First-principles data

Formula	Space group	Case	Theory	Remark	Calculated band-gap energy [eV]	experiment
NdHI<sub>2</sub>	P6<sub>3</sub>/mmc	[11-20], [0001] shear strain component = +2.25%	r2SCANh	doubtful: the run may have ended in a false, metastable or unconverged electronic or spin state	2.1	-
ZnTiO3	P-1	-1% biaxial strain in the (001) plane	HSEsol	-	4.9	unstrained ZnTiO3 (R-3): band gap 3.1 eV
Si<sub>5</sub>C<sub>3</sub>	R3m	+1% uniaxial deformation along [0001]	DFT-HSE06	-	0.0	-
Hf2Rh2AsP	P-4m2	-	DFT-HSE06	-	1.3	-
Cd<sub>6</sub>S<sub>2</sub>SeTe<sub>3</sub>	P3m1	-	DFT-HSE06	-	0.9	-
SnGe	P63mc	+1% uniaxial strain along [0001]	HSEsol	-	0.0	-
calcite CaCO3	R-3c	-	evGW0@r2SCAN	-	8.4	-
Bi2PbSnO6	R-3	-	DFT-HSE06	-	2.6	-
Cu3Au-type Ir<sub>3</sub>Nb	-	-	mBEEF	-	0.0	-
Zn3Pt6CoNi2	C2/m	-	GAM	-	0.0	-
ScCuSnS3	P21/m	-	HSEsol	-	1.4	-
Si2Br	R-3m	-	DFT-HSE06	-	1.7	-
TaAu	P4/nmm	2 + 2 superlattice	SCAN	-	0.0	-
karelianite (divanadium trioxide)	-	-	DFT-HSE06	doubtful	1.1	V2O3 (phase not stated): band gap 0.6 eV (approximate, insulating phase below about 150 K)
Li<sub>2</sub>KRbSe<sub>2</sub>	P4mm	+3% (110) biaxial strain	DD-RSH-CAM	-	4.1	-
Zn<sub>4</sub>BeSe<sub>2</sub>Te<sub>3</sub>	Cm	-	DFT-HSE06	-	2.1	-
V<sub>4</sub>Hf	C2/m	-	DFT (LDA)	-	0.0	-
monoclinic diarsenic tritelluride	-	-1.5% uniaxial deformation along [001]	DFT (LDA)	doubtful: the gap is so narrow that the bands may be crossed or inverted	0.1	unstrained As2Te3 (C2/m): band gap 1.0 eV (298 K)
Cu2IrAg	P4/mmm	-	r2SCAN+SOC	-	0.0	-
LiCuP2	C2/m	-	DFT (LDA)	-	0.0	-
Bi<sub>2</sub>Ca	P2<sub>1</sub>/m	lattice parameters set to CaSb<sub>2</sub> values	DFT-HSE06	-	0.0	unstrained Bi2Ca (Cmcm): band gap 0 eV (a metal, no gap)
Li5H4F	C2/m	-	r2SCANh	-	5.4	-
Bi<sub>2</sub>TeO<sub>6</sub>	Ccce	lattice parameters set to Bi<sub>2</sub>SeO<sub>6</sub> values	DFT-PBEsol	-	1.1	-
PtPdCa<sub>2</sub>Ge<sub>6</sub>	Amm2	-	PBEsol+U	-	0.0	-
InAgLaAl	F-43m	lattice parameters set to MgLaAgIn values	DFT-HSE06	-	0.0	-
HfWSi<sub>2</sub>	P2<sub>1</sub>/m	-	DFT-HSE06	-	0.0	-
InAl<sub>2</sub>Y<sub>6</sub>Mg<sub>3</sub>	Immm	-	HSE12s	-	0.0	-
C<sub>4</sub>O<sub>6</sub>	P2<sub>1</sub>/c	4 GPa	HISS	-	5.9	-
Cd<sub>3</sub>Se<sub>2</sub>Te	P3m1	-	DFT-PBEsol	doubtful: the gap is so narrow that the bands may be crossed or inverted	0.1	-
AgRuMo	I4mm	-	optB88-vdW	-	0.0	-
Sc4HfZrCo6	I4/mmm	-	DFT-HSE06	-	0.0	-
ZnTi<sub>4</sub>	I4/mmm	+1.2% (100) biaxial strain	DFT-PBEsol	-	0.0	-